DFT results

LaIrAl in P-62m, (10-10) surface, 18.3 Å film by DFT (PBEsol) → calculated band gap 0.00 eV
LaNbO4 in I41/a by hybrid DFT (HSE06) → calculated widest gap near the Fermi level 5.790 eV, calculated gap between filled and empty levels 5.790 eV [lab value: LaNbO4 (monoclinic fergusonite, C2/c): band gap 4.35 eV (powder, UV-vis diffuse reflectance)]
Hf₈C₃N₃S₂ in P3̄m1, trigonal, neutral carbon-on-sulfur antisite, supercell size: 48 atoms by mBEEF → density of states within about 0.4 eV of the Fermi level 0.250 states/eV per atom
V2MoO6 in P42/mnm, (001) surface, 4.1 Å film by DFT (r2SCAN) → density of states within about 0.2 eV of the Fermi level 0.621 states/eV per atom
copper germanium telluride in Cm, monoclinic, tin incorporated on the tellurium sublattice (next to 2 Cu and 2 Ge), 1-in-15 replacement by DFT (PBEsol) → lattice constant a 7.290 Å, lattice constant b 12.48 Å, lattice constant c 4.251 Å, mean distance from the doped site to its 4 nearest neighbours 2.634 Å, change in volume per atom -0.289 %
MnPdTe₄ in C2/m, monoclinic by DFT (PBEsol) → calculated band gap 0.00 eV
Sc6Al2CN in I4/mmm, Ge substituting for Al, 1 in 6 by AM05 → density of states within about 0.4 eV of the Fermi level 0.389 states/eV per atom
Hf₂CuGe(010) surface in P2₁/m, monoclinic, t_film = 7.5 Å by hybrid DFT (HSE06) → density of states within about 0.2 eV of the Fermi level 0.437 states/eV per atom
ZrS2 in R-3m, sheet, 5 layers by rVV10 → calculated band gap 0.90 eV [lab value: ZrS2 (P-3m1): band gap 1.68 eV (n-type)]
BaPdSb2 in P21/m, neutral B interstitial, 32-atom cell, from the pure elements by hybrid DFT (HSE06) (remark: doubtful: it includes the strain energy of another functional's geometry) → formation energy 3.11 eV
LaPd₉In₂ in P4/mmm, tetragonal, neutral palladium vacancy defect (site 1 of 4), supercell size: 24 atoms by hybrid DFT (HSE06) → density of states within about 0.4 eV of the Fermi level 0.337 states/eV per atom
Mg₃Y₂Cu in R3̄m, rhombohedral, calcium incorporated on the yttrium sublattice, 1-in-8 replacement by DFT (r2SCAN) → substitution energy 0.15 eV
tantalum disilicide in P3₂12, trigonal, cobalt incorporated on the tantalum sublattice, 1-in-9 replacement by r²SCAN+rVV10 → density of states within about 0.4 eV of the Fermi level 0.301 states/eV per atom
Sr₃Pd₇Si₂ in C2/m, monoclinic, bismuth incorporated on the silicon sublattice, 1-in-6 replacement by BEEF-vdW (remark: doubtful: it includes the strain energy of another functional's geometry) → substitution energy 1.84 eV
Ga₅PAs₃Sb(010) surface in Cm, monoclinic, t_film = 8.1 Å by hybrid DFT (HSE06) → ionization potential 5.34 eV
Ca₂PbSnO₆ in P2₁/c, monoclinic by DFT (PBEsol) (remark: without LO-TO splitting) → highest zone-center phonon 637 cm-1
TaNbMo2As8 in Pm by DFT (PBEsol) → density of states within about 0.4 eV of the Fermi level 0.354 states/eV per atom, shear modulus (Hill average) 92.04 GPa, Young's modulus (Hill average) 228.8 GPa, highest zone-centre vibration of the computed cell 293.6 cm⁻¹, energy of mixing from NbMoAs4 and TaMoAs4 in the P2/m structure 0.005 meV/atom, Poisson's ratio (Hill average) 0.243
Ge2Bi2Se5 in Cm by GW (G0W0 from HSE06) → calculated band gap 0.60 eV
Hf₃N(112̄0) surface in P6₃22, hexagonal, t_film = 5.5 Å by DFT (PBEsol) → density of states within about 0.2 eV of the Fermi level 1.059 states/eV per atom
Mg₃CdZn₃O₇ in Cm, monoclinic, neutral oxygen interstitial, supercell size: 28 atoms by HISS → calculated widest gap near the Fermi level 3.910 eV, calculated gap between filled and empty levels 3.910 eV
TiSi3O8 in P3m1 by LAK (remark: doubtful: it includes the strain energy of another functional's geometry) → energy of mixing from SiO2 and TiO2 in the P63/mmc structure 31.28 meV/atom
AgCuSn in I4/mmm, (100) surface, 6.2 Å film by DFT (r2SCAN) → density of states within about 0.2 eV of the Fermi level 0.385 states/eV per atom
VAu3 in P4/nmm by r²SCAN-L → density of states within about 0.2 eV of the Fermi level 0.703 states/eV per atom
FeRhAl₂ in P4/mmm, tetragonal by PBEsol+DMFT → calculated band gap 0.00 eV
Ti₂Sn in P6₃/mmc, hexagonal, calcium incorporated on the tin sublattice, 1-in-12 replacement by DFT (r2SCAN) → substitution energy 3.67 eV
PtAlO₄ in Pmmm, orthorhombic by DFT (r2SCAN) → volume 10.1 Å³/atom
LaSc₃Al₈ in Cm, monoclinic by r²SCAN+SOC → density of states within about 0.4 eV of the Fermi level 0.536 states/eV per atom
GeAsSe in C2/m, monoclinic, 2D sheet, 1-layer slab by DFT (LDA) → ionization potential 4.59 eV
ZnBF₅ in C2/c, monoclinic, bismuth incorporated on the zinc sublattice, 1-in-4 replacement by DFT (LDA) (remark: doubtful: it includes the strain energy of another functional's geometry) → substitution energy 2.18 eV
HfRhAl(100) surface in Pnma, orthorhombic, t_film = 12.6 Å by DFT (r2SCAN) → surface energy 2.03 J/m2
MgCdHg₃Te₅(010) surface in Imm2, orthorhombic, t_film = 4.6 Å by DFT (r2SCAN) → surface energy 0.18 J/m2
Y4Hf2As3P3 in Cm by PET-OMat-S (machine-learned potential) → transverse speed of sound in a polycrystal 3.052 km/s, elastic Debye temperature 360.4 K